{"compound": "monoclinic TiHf2S6", "space_group": "No. 12", "system": "+2% biaxial strain in (001), no Poisson relaxation", "method": "PBE+D3(BJ)", "computed band gap E_g [eV]": 0.36}
{"compound": "cubic GaN", "system": "+1.5% strain along the [111] axis, no transverse cell relaxation", "method": "PBE0@PBE", "computed band gap E_g [eV]": 3.50, "measured": "unstrained GaN (cubic, F-43m): band gap 3.3 eV"}
{"compound": "tetragonal ordered PbZr0.5Ti0.5O3", "space_group": "No. 99", "system": "+2.4% biaxial strain in (001), no Poisson relaxation", "method": "PBEsol", "computed band gap E_g [eV]": 1.76}
{"compound": "orthorhombic Ru3NbTaTi", "space_group": "No. 38", "method": "PBEsol", "computed band gap E_g [eV]": 0.00}
{"compound": "baddeleyite-type TiO2", "system": "-1% equibiaxial strain in (010)", "method": "PBEsol", "computed band gap E_g [eV]": 2.12, "measured": "unstrained TiO2 (phase not stated): band gap 3.0 eV (bulk)"}
{"compound": "perovskite ZnKF3", "space_group": "No. 221", "method": "LDA+U", "computed band gap E_g [eV]": 4.67}
{"compound": "ZrAsBr", "system": "freestanding sheet", "method": "PBE0@PBE", "computed band gap E_g [eV]": 3.01}
{"compound": "alpha-MgH2", "space_group": "No. 136", "system": "under 8 GPa pressure", "method": "PBE", "computed band gap E_g [eV]": 3.76}
{"compound": "rhombohedral ordered AlAs0.75Sb0.25", "space_group": "No. 160", "system": "under 8 GPa pressure", "method": "r²SCANh", "computed band gap E_g [eV]": 1.13}
{"compound": "hexagonal ordered W0.5Mo0.5Se2", "space_group": "No. 187", "method": "PBE0", "computed band gap E_g [eV]": 1.94, "measured": "W0.5Mo0.5Se2 (monolayer, P63/mmc): optical gap 1.65 eV (monolayer, 12 K, photoluminescence)"}
{"compound": "Sb2SeTe2", "system": "sheet", "method": "PBE+D3(BJ)", "computed band gap E_g [eV]": 0.85}
{"compound": "WSSe", "space_group": "P-3m1", "method": "GFN1-xTB (tight binding)", "computed band gap E_g [eV]": 1.45, "measured": "WSSe (P3m1): optical gap 1.84 eV (film, 1 layer, photoluminescence band centre)"}
{"compound": "orthorhombic Al2Sc2YN5", "space_group": "No. 44", "method": "PBEsol0", "computed band gap E_g [eV]": 2.15}
{"compound": "orthorhombic GeZrO4", "space_group": "No. 65", "method": "GW (G0W0@PBE)", "computed band gap E_g [eV]": 2.99}
{"compound": "C15 ZrMo2", "space_group": "Fd-3m", "system": "+1.6% uniaxial strain along [110], other dimensions held", "method": "LDA", "computed band gap E_g [eV]": 0.00, "measured": "unstrained ZrMo2 (Laves, Fd-3m): band gap 0 eV (a metal, no gap)"}
{"compound": "Co5Cu", "space_group": "P-62m", "system": "+1.2% uniaxial strain along [1-100]", "method": "LDA", "computed band gap E_g [eV]": 0.00}
{"compound": "hexagonal CoMn", "space_group": "No. 187", "method": "r2SCAN", "computed band gap E_g [eV]": 0.00}
{"compound": "monoclinic Mn4ScNaAs4", "space_group": "No. 12", "system": "-1% equibiaxial strain in (010)", "method": "PBEsol", "computed band gap E_g [eV]": 0.00}
{"compound": "monoclinic Co3Na3GeO8", "space_group": "No. 10", "method": "r2SCAN", "computed band gap E_g [eV]": 1.84}
{"compound": "HfTiSi4", "space_group": "Amm2", "system": "+1.5% uniaxial strain along [100]", "method": "PBE", "computed band gap E_g [eV]": 0.00}
{"compound": "3R-MoS2", "space_group": "No. 160", "system": "+2.4% strain applied along the [11-20] axis", "method": "GW (G0W0@PBE)", "computed band gap E_g [eV]": 1.11}
{"compound": "tetragonal Mn2La2O3Se2", "space_group": "No. 139", "system": "-3% strain applied along the [100] axis", "method": "HSE03", "remark": "doubtful: the step to a band edge, which was taken from another method's bands, may not hold here", "computed band gap E_g [eV]": 2.22, "measured": "unstrained Mn2La2O3Se2 (I4/mmm): optical gap 1.38 eV (powder, absorption onset)"}
{"compound": "cubic SrSe", "space_group": "No. 225", "method": "GW (G0W0@PBE)", "computed band gap E_g [eV]": 3.38, "measured": "optical gap 3.73 eV (NaCl type, 300 K, absorption edge)"}
{"compound": "CrAgP2Se6", "system": "freestanding sheet, uniaxially strained in-plane by +1.2%, normal to a shortest lattice vector", "method": "LDA", "computed band gap E_g [eV]": 0.82}